First-principles data

Crystal	Symmetry	System	Theory	Result	measured
hexagonal ZnLi2	P6/mmm, #191	-	PBEsol	a-axis lattice constant 4.472 angstrom; c 2.553 angstrom; ρ_calc 2.977 g/cc; avg. NN distance r_NN 2.553 angstrom	-
orthorhombic Sn2La3Ca3	Pmmm, #47	-1.5% isotropic strain within the (001) plane	PBEsol	a-axis lattice constant 4.833 angstrom; lattice constant b 4.890 angstrom; c 10.17 angstrom; ρ_calc 5.351 g/cc; avg. NN distance r_NN 3.438 angstrom; smallest first-neighbour distance of lanthanum 3.438 angstrom	-
orthorhombic CdYCsSe3	Cmcm, #63	+2% isotropic strain within the (010) plane	PBE	a-axis lattice constant 4.388 angstrom; lattice constant b 16.17 angstrom; c 11.43 angstrom; ρ_calc 4.678 g/cc; avg. NN distance r_NN 2.876 angstrom; smallest first-neighbour distance of cadmium 2.635 angstrom	CdYCsSe3 (Cmcm): a = 4.239, b = 15.819, c = 11.064 Å (153 K, diffraction, on the paper's own axes); unstrained CdYCsSe3 (orthorhombic, Cmcm): density 5.114 g/cm³ (153 K, calculated from X-ray cell)
CoCuSi2	Pmc21	-1% biaxial strain in the (001) plane	PBEsol	a-axis lattice constant 3.293 angstrom; lattice constant b 5.590 angstrom; c 5.223 angstrom; ρ_calc 6.171 g/cc; avg. NN distance r_NN 2.272 angstrom; smallest first-neighbour distance of silicon 2.236 angstrom	-
tetragonal lanthanum arsenate (LaAsO4)	I41/amd, #141	-	LDA	a-axis lattice constant 7.308 angstrom; c 6.515 angstrom; ρ_calc 5.303 g/cc; avg. NN distance r_NN 1.820 angstrom	-
monoclinic MoWNb2O8	C2/m, #12	+0.8% isotropic strain within the (100) plane	PBE	a-axis lattice constant 9.842 angstrom; lattice constant b 5.692 angstrom; c 5.012 angstrom; ρ_calc 7.020 g/cc; avg. NN distance r_NN 2.010 angstrom; smallest first-neighbour distance of molybdenum 2.006 angstrom	-
monoclinic NiPt2CoFe4	Cm, #8	-1.5% isotropic strain within the (001) plane	PBEsol	a-axis lattice constant 7.974 angstrom; lattice constant b 3.639 angstrom; c 7.417 angstrom; ρ_calc 12.63 g/cc; avg. NN distance r_NN 2.485 angstrom; smallest first-neighbour distance of cobalt 2.427 angstrom	-
hexagonal CdZn3Te4	P63mc, #186	-	PBEsol	a-axis lattice constant 8.704 angstrom; c 7.164 angstrom; ρ_calc 5.786 g/cc; avg. NN distance r_NN 2.651 angstrom	-
trigonal VAlC2	P3m1, #156	-2% isotropic strain within the (0001) plane	PBEsol	a-axis lattice constant 3.329 angstrom; c 8.468 angstrom; ρ_calc 4.165 g/cc; avg. NN distance r_NN 1.938 angstrom; smallest first-neighbour distance of vanadium 1.928 angstrom; longest V bond length in the first coordination shell 2.058 angstrom	-
diopside (CaMgSi2O6)	C2/c	+1% biaxial strain in the (001) plane	LDA	a-axis lattice constant 9.771 angstrom; lattice constant b 8.857 angstrom; c 5.199 angstrom; ρ_calc 3.327 g/cc; avg. NN distance r_NN 1.729 angstrom; smallest first-neighbour distance of calcium 2.311 angstrom	CaMgSi2O6 (C2/c): a = 9.752, b = 8.926, c = 5.248 Å (powder XRD, on the paper's own axes); unstrained CaMgSi2O6 (diopside, monoclinic, C2/c): density 3.3 g/cm³
cubic Ni3CoSi8	Pm-3m, #221	-	PBE	a-axis lattice constant 5.407 angstrom; ρ_calc 4.828 g/cc; avg. NN distance r_NN 2.329 angstrom; smallest first-neighbour distance of nickel 2.348 angstrom; longest Ni bond length in the first coordination shell 2.348 angstrom	-
hexagonal ScGa2N3	P63mc, #186	+0.8% [11-20] uniaxial strain	PBE	a-axis lattice constant 3.317 angstrom; c 15.98 angstrom; ρ_calc 4.912 g/cc; avg. NN distance r_NN 1.993 angstrom; smallest first-neighbour distance of gallium 1.966 angstrom; longest Ga bond length in the first coordination shell 2.017 angstrom	-
cubic potassium chromium trifluoride	-	pressure: 2 GPa	PBEsol	a-axis lattice constant 4.090 angstrom; ρ_calc 3.594 g/cc; avg. NN distance r_NN 2.214 angstrom; smallest first-neighbour distance of fluorine 2.045 angstrom; longest F bond length in the first coordination shell 2.045 angstrom; ΔV/V_0 -2.402 %	-
MoReS2Te2	Imm2	-1.5% biaxial strain in the (001) plane	PBE	a-axis lattice constant 6.961 angstrom; lattice constant b 7.256 angstrom; c 10.49 angstrom; ρ_calc 7.542 g/cc; avg. NN distance r_NN 2.500 angstrom; smallest first-neighbour distance of sulfur 2.350 angstrom	-
rhombohedral Ge4SnSiN8	R3m, #160	+0.5% isotropic strain within the (0001) plane	PBEsol	a-axis lattice constant 5.882 angstrom; c 14.43 angstrom; ρ_calc 6.332 g/cc; avg. NN distance r_NN 1.907 angstrom; smallest first-neighbour distance of silicon 1.812 angstrom; longest Si bond length in the first coordination shell 1.890 angstrom	-
hexagonal ReMoSe4	P-6m2, #187	pressure: 1.5 GPa	PBE+D3(BJ)	a-axis lattice constant 3.232 angstrom; c 12.47 angstrom; ρ_calc 8.800 g/cc; avg. NN distance r_NN 2.520 angstrom; smallest first-neighbour distance of rhenium 2.523 angstrom; longest Re bond length in the first coordination shell 2.523 angstrom	-
Mg5CuO6	Cmmm	at 5 GPa	r2SCAN	a-axis lattice constant 4.165 angstrom; lattice constant b 12.45 angstrom; c 4.165 angstrom; ρ_calc 4.324 g/cc; avg. NN distance r_NN 2.066 angstrom; average nearest-neighbor distance at the 6-coordinate Cu site 2.086 angstrom	-
hexagonal InNi2	-	-	r2SCAN	a-axis lattice constant 4.268 angstrom; c 5.190 angstrom; ρ_calc 9.418 g/cc; avg. NN distance r_NN 2.508 angstrom; smallest first-neighbour distance of nickel 2.464 angstrom; longest Ni bond length in the first coordination shell 2.785 angstrom	a = 4.179, c = 5.131 Å (ε, NiAs (B8) type, 33.3 at.% In)
tetragonal perovskite BTO	-	+1.5% isotropic strain within the (001) plane	PBEsol	a-axis lattice constant 4.019 angstrom; c 3.970 angstrom; ρ_calc 6.039 g/cc; avg. NN distance r_NN 2.108 angstrom; smallest first-neighbour distance of oxygen 1.863 angstrom; longest O bond length in the first coordination shell 2.012 angstrom	unstrained BaTiO3 (tetragonal, P4mm): a = 3.994, c = 4.038 Å (powder, X-ray diffraction), density 5.9988 g/cm³ (single crystal, 298 K)
orthorhombic ZnAg6Si	Pmm2, #25	+2.25% isotropic strain within the (001) plane	PBE	a-axis lattice constant 3.017 angstrom; lattice constant b 9.346 angstrom; c 4.967 angstrom; ρ_calc 8.782 g/cc; avg. NN distance r_NN 2.804 angstrom; smallest first-neighbour distance of zinc 2.777 angstrom	-
Tl2ClI	Amm2	-1.5% uniaxial strain along [100]	PBEsol	a-axis lattice constant 4.829 angstrom; lattice constant b 4.556 angstrom; c 12.29 angstrom; ρ_calc 7.011 g/cc; avg. NN distance r_NN 3.080 angstrom; smallest first-neighbour distance of chlorine 2.920 angstrom	-
hexagonal VWS2Se2	P-6m2, #187	-1% [1-100] uniaxial strain	PBE+D3(BJ)	a-axis lattice constant 3.194 angstrom; c 12.12 angstrom; ρ_calc 7.038 g/cc; avg. NN distance r_NN 2.435 angstrom; smallest first-neighbour distance of sulfur 2.352 angstrom; longest S bond length in the first coordination shell 2.360 angstrom	-
hexagonal Ni2HfSb	P63/mmc, #194	+3% isotropic strain within the (11-20) plane	PBE	a-axis lattice constant 4.281 angstrom; c 8.516 angstrom; ρ_calc 10.59 g/cc; avg. NN distance r_NN 2.599 angstrom; smallest first-neighbour distance of hafnium 2.717 angstrom; longest Hf bond length in the first coordination shell 3.338 angstrom	-
trigonal PbSiGe2	P3m1, #156	pressure: 4.5 GPa	PBE	a-axis lattice constant 4.092 angstrom; c 6.915 angstrom; ρ_calc 6.302 g/cc; avg. NN distance r_NN 2.463 angstrom; smallest first-neighbour distance of germanium 2.383 angstrom; longest Ge bond length in the first coordination shell 2.696 angstrom	-